Calculated properties

orthorhombic FeTe2, geometry optimized with r2SCAN by DD-RSH-CAM with spin-orbit coupling => theoretical lowest direct bandgap 1.38 eV
FeSi-type CrSi by MACE-MPA-0 (a learned potential that was trained on PBE), at its own relaxed structure and not DFT's => E_form -0.31 eV per atom; vs experiment: formation enthalpy = -53.6 kJ/mol
sellaite (MgF2) by HSE06 => theoretical energy gap 9.39 eV; vs experiment: band gap = 12.2 eV
orthorhombic BaHgSe2 [Pmc2_1] by r2SCAN => V/N 32.0 Å³ per atom; vs experiment: volume = 30.76 Å³/atom (153 K, diffraction)
α-As2Te3 by r²SCAN+D4 => second-order elastic constant C33 39.9 GPa, second-order elastic constant C44 33.2 GPa, second-order elastic constant C66 9.4 GPa
B2 ZrRu [Pm-3m] by LDA => V/N 16.5 Å³ per atom; vs experiment: volume = 17.16 Å³/atom (diffraction)
hP12-WB2 by HSEsol => V/N 8.9 Å³ per atom; vs experiment: volume = 8.91 Å³/atom (diffraction)
C15 GdFe2 by rVV10 => E_form -0.09 eV per atom; vs experiment: formation enthalpy = -34.79 kJ/mol (298 K, solution calorimetry in molten Al)
RbCu2VS4 [Ama2] by r2SCAN => V/N 23.1 Å³ per atom; vs experiment: volume = 22.71 Å³/atom (293 K, diffraction)
orthorhombic YNiSi3 [Cmmm] by HSE06 => V/N 16.1 Å³ per atom; vs experiment: YNiSi3 (Amm2): volume = 16.59 Å³/atom (diffraction)
orthorhombic K2CuNbS4 [Fddd] by r²SCAN+D3 => theoretical lowest direct bandgap 2.42 eV
monoclinic NaV2O4 [C2/c] by optB88-vdW => unit cell dimension a 11.896 Å, b-axis lattice constant 5.626 Å, c 4.908 Å, angle between the a and c axes 106.17 deg
C14 ScMn2 [P6_3/mmc] by vdW-DF2 => E_form -0.21 eV per atom
perovskite YFeO3 by r²SCAN+rVV10 (remark: with HSE06's ε∞) => highest zone-center phonon frequency with LO-TO splitting 696 cm^-1
monoclinic GaTe [C2/m], r2SCAN+rVV10 optimized structure by r2SCAN (remark: of the electrons alone, at long wavelengths) => refractive index n 2.94, birefringence Δn 0.359
hematite (Fe2O3) by MS2 => E_form -1.62 eV per atom; vs experiment: formation enthalpy = -1.708 eV/atom
α-Li3N by optB88-vdW => unit cell dimension a 3.618 Å, c 3.854 Å; vs experiment: a = 3.658, c = 3.873 Å (time-of-flight powder neutron diffraction)
Cs2Hg3I8 [Cm] by r2SCAN => E_coh 1.81 eV per atom
orthorhombic CsNbB2O6 [Pmn2_1], geometry optimized with r2SCAN by DD-RSH-CAM with spin-orbit coupling => theoretical lowest direct bandgap 7.21 eV
SbTeI [C2/m] by HSEsol => unit cell dimension a 13.900 Å, b-axis lattice constant 4.214 Å, c 9.254 Å, angle between the a and c axes 129.46 deg; vs experiment: a = 13.698, b = 4.229, c = 9.191 Å (monoclinic, single crystal, single-crystal XRD, on the paper's own axes)
monoclinic LiV3O8 [P2_1/m] by PET-OMAD, harmonic, on a structure that the potential relaxed and DFT didn't (remark: without LO-TO splitting) => highest-frequency Γ mode without LO–TO splitting 1037 cm^-1
trigonal Ba3Bi2TeO9 [P-3c1] by HSE06 => V/N 16.4 Å³ per atom; vs experiment: volume = 16.41 Å³/atom (diffraction)
CoGa2O4 [Imma] by r²SCAN+D4 => V/N 10.2 Å³ per atom
cubic Laves phase CeAl2 by rVV10 => V/N 21.1 Å³ per atom; vs experiment: volume = 21.74 Å³/atom (diffraction)
cubic Laves phase HoRh2 by PBE0 => V/N 17.2 Å³ per atom; vs experiment: volume = 17.06 Å³/atom (diffraction)
orthorhombic CaTa2O6 [Pnma] by HSE06 (remark: of the electrons alone, at long wavelengths) => refractive index n 2.06, birefringence Δn 0.153
β-pyrochlore CsOs2O6 by BLYP => magnetic moment per atom 0.00 μB per atom
tetragonal TlInTe2 [I4/mcm] by SCAN => unit cell dimension a 8.608 Å, c 7.243 Å; vs experiment: a = 8.478, c = 7.186 Å (diffraction)
EuWO4 [I41/a] by PBE+D3 (remark: D3 may have made this false) => V/N 14.1 Å³ per atom
Cs2W3O9(TeO3) [P63] by HSE06+D3 => second-order elastic constant C33 54.4 GPa, second-order elastic constant C44 23.5 GPa, second-order elastic constant C66 49.9 GPa
α-Sn [Fd-3m] by r²SCAN0 => frequency of the q = 0 transverse optical mode 204 cm^-1, wavenumber of the LO mode at the zone centre 204 cm^-1; vs experiment: zone-centre TO phonon = 5.897 THz, or 196.7 cm⁻¹ (α (diamond)), zone-centre LO phonon = 200 cm⁻¹ (298 K, semiconducting form)
CaZnOS [P63mc] by PBE => c 11.481 Å; vs experiment: c = 11.401 Å (hexagonal)